According to PBEsol, tetragonal B2 Fe5 P1 (space group I4/mcm, no. 140) (+1.5% biaxial strain in the (001) plane) (remark: doubtful) has an energy relative to the unstrained cell of 3.770 meV/atom.

According to PBE, monoclinic lithium tantalate (space group C2/c, no. 15) (-2% biaxial strain in the (100) plane) has a longest distance from Li to its first shell of neighbours of 2.177 Å and a strain normal to the (100) plane of 1.361 %.

At the PBE level, a free-standing 2D crystal of Nb1 S4 Sn1 shows a work function of 5.7 eV.

According to PET-OMat-S (machine-learned potential), tetragonal dihafnium nitride (space group P4_2/mnm, no. 136) (+2.4% biaxial strain in the (110) plane) has an energy relative to the unstrained cell of 16.91 meV/atom and a mean in-plane stress, positive in tension of 7.612 GPa.

At the PBEsol level, orthorhombic Al2 B1 P3 (space group C222_1, no. 20) (C2 order) shows a volume of 17 Å³ per atom.

At the PBE level, orthorhombic indium tantalate (space group Cmmm, no. 65) (+1% biaxial strain in the (100) plane) shows a longest distance from In to its first shell of neighbours of 2.309 Å and a strain normal to the (100) plane of -0.377 %.

According to r2SCAN, tetragonal Co3 Ni3 Pt1 W1 (space group P-4m2, no. 115) (+2% uniaxial strain along [110]) has a lattice constant a of 3.689 Å, a lattice constant c of 7.034 Å, a density of 12.69 g/cm³, a mean distance to the nearest neighbour of 2.536 Å, a shortest distance from W to its first shell of neighbours of 2.523 Å and a longest distance from W to its first shell of neighbours of 2.633 Å.

At the PBEsol level, SnFeH2 (space group Cmmm) (remark: doubtful) shows a mean distance to the nearest neighbour of 1.898 Å, a lattice constant b of 7.276 Å and a lattice constant c of 3.515 Å.

According to PBE, wurtzite magnesium telluride (+2% biaxial strain in the (11-20) plane) has a volume of 35 Å³ per atom. Measurements on unstrained MgTe (P63mc) find a volume of 33.00 Å³/atom (diffraction).

At the PBE level, a free-standing 2D crystal of S1 Se1 Ti1 (on the lattice of SnSSe) (remark: doubtful) shows an electron affinity of 5.6 eV.

According to PBEsol, tetragonal Se5 Ta1 V1 (space group I4mm, no. 107) (at 1.5 GPa) has a volume of 35 Å³ per atom.

According to PBEsol, rhombohedral Bi1 In2 P1 (space group R3m, no. 160) (-1.6% uniaxial strain along [11-20]) has a volume of 31 Å³ per atom.